SevenNet-0 (machine-learned potential) predicts that zinc metasilicate (space group R32) (remark: without LO-TO splitting) has a highest optical phonon frequency at Γ of 793 cm-1.
GGA-PBEsol gives a sheet of AlS (remark: without LO-TO splitting) a highest optical phonon frequency at Γ of 497 cm-1.
Measurements on InN (F-43m) find a highest zone-centre phonon of 457 cm⁻¹ (film, Raman scattering). GGA-PBE predicts that wurtzite indium mononitride (space group P6<sub>3</sub>mc) (remark: without LO-TO splitting) has a highest optical phonon frequency at Γ of 538 cm-1.
GGA-PBEsol predicts that 3R-RhCuO<sub>2</sub> ((0001) plane strained biaxially by +3%) (remark: without LO-TO splitting) has a highest optical phonon frequency at Γ of 698 cm-1.
GGA-PBE predicts that NaSrP (space group P-62m) (remark: without LO-TO splitting) has a highest optical phonon frequency at Γ of 236 cm-1.
GGA-PBE predicts that Al<sub>2</sub>CuNi (space group P4/mmm) (remark: without LO-TO splitting) has a highest optical phonon frequency at Γ of 337 cm-1.
SevenNet-0 (machine-learned potential) predicts that ZnNaHI<sub>2</sub> (space group Pmmm) (remark: without LO-TO splitting) has a highest optical phonon frequency at Γ of 1315 cm-1.
PET-OMAD-S (machine-learned potential) predicts that SnGe (space group Pmma) (+2.25% shear, axes [100] and [010]) (remark: without LO-TO splitting) has a highest optical phonon frequency at Γ of 233 cm-1.